First-principles data

According to r2SCAN meta-GGA, orthorhombic Ba-Rh-Al compound BaRhAl$_2$ (Cmcm) has a formation energy per atom of -0.7 eV/atom.

At the r2SCAN+rVV10 level, monoclinic K$_2$Tl$_2$P$_2$S$_6$ (C2/m) shows a formation energy per atom of -0.8 eV/atom.

At the r2SCAN meta-GGA level, rhombohedral ScZrNS (R3m) shows a formation energy per atom of -1.9 eV/atom.

According to r2SCAN meta-GGA, Y2Rh12Sb7 (P-3) has a formation energy per atom of -0.6 eV/atom.

At the r2SCAN meta-GGA level, Y2Co3Si (P63/mmc) shows a formation energy per atom of -0.3 eV/atom.

At the r2SCAN+rVV10 level, orthorhombic cesium barium vanadium sulfide CsBaVS$_4$ (Pnma) shows a formation energy per atom of -1.7 eV/atom.

At the r2SCAN meta-GGA level, tetragonal Pd-Zn-Al compound PdZn$_2$Al (P4/mmm) shows a formation energy per atom of -0.4 eV/atom.

According to r2SCAN+rVV10, tetragonal KNa$_2$PS$_4$ (I-42m) has a formation energy per atom of -1.1 eV/atom.

According to r2SCAN meta-GGA, monoclinic scandium rhodium arsenide Sc$_3$Rh$_7$As$_4$ (C2/m) has a formation energy per atom of -0.9 eV/atom.

At the r2SCAN+U level, monoclinic thallium copper scandium fluoride TlCuScF$_6$ (C2) shows a formation energy per atom of -2.9 eV/atom.

At the r2SCAN meta-GGA level, orthorhombic yttrium molybdenum germanide Y$_2$Mo$_3$Ge$_4$ (Pnma) shows a formation energy per atom of -0.6 eV/atom.

At the r2SCAN+rVV10 level, monoclinic K$_2$TiBr$_4$Cl$_2$ (C2/m) shows a formation energy per atom of -1.8 eV/atom.

According to r2SCAN meta-GGA, Ta2NbRh3 (P4/mmm) has a formation energy per atom of -0.5 eV/atom.

According to r2SCAN meta-GGA, scheelite-type lutetium orthophosphate has a formation energy per atom of -3.2 eV/atom. When LuPO4 (I41/amd) is measured, the formation enthalpy is -1956 kJ/mol, or -3.378 eV/atom (powder, 298.15 K, oxide-melt solution calorimetry).

According to r2SCAN meta-GGA, orthorhombic Sr-Rh-Pd-Al compound Sr$_2$RhPdAl$_4$ (Amm2) has a formation energy per atom of -0.7 eV/atom.

At the r2SCAN+U level, tetragonal cerium orthovanadate (I4$_1$/amd) shows a formation energy per atom of -3.2 eV/atom.

According to r2SCAN meta-GGA, triclinic terbium gold fluoride Tb$_2$Au$_5$F$_{21}$ (P-1) has a formation energy per atom of -2.1 eV/atom.

At the r2SCAN meta-GGA level, tetragonal Y-Ni-Ag compound Y$_5$Ni$_2$Ag (I4/mcm) shows a formation energy per atom of -0.3 eV/atom.

At the r2SCAN meta-GGA level, orthorhombic Sc-Zn-Al compound ScZn$_2$Al (Amm2) shows a formation energy per atom of -0.4 eV/atom.

According to r2SCAN meta-GGA, anti-ThCr2Si2-type Ho$_2$BiO$_2$ has a formation energy per atom of -3.0 eV/atom.

At the r2SCAN meta-GGA level, Y2AgC (R-3m) shows a formation energy per atom of -0.3 eV/atom.

At the r2SCAN meta-GGA level, tetragonal Ti$_2$CrNiIr$_2$Al$_2$ (P-4m2) shows a formation energy per atom of -0.8 eV/atom.

At the r2SCAN meta-GGA level, Ti6TaIr5 (Cmmm) shows a formation energy per atom of -0.8 eV/atom.

According to r2SCAN meta-GGA, monoclinic Hf-Zn-Ga compound Hf$_3$ZnGa$_3$ (C2/m) has a formation energy per atom of -0.5 eV/atom.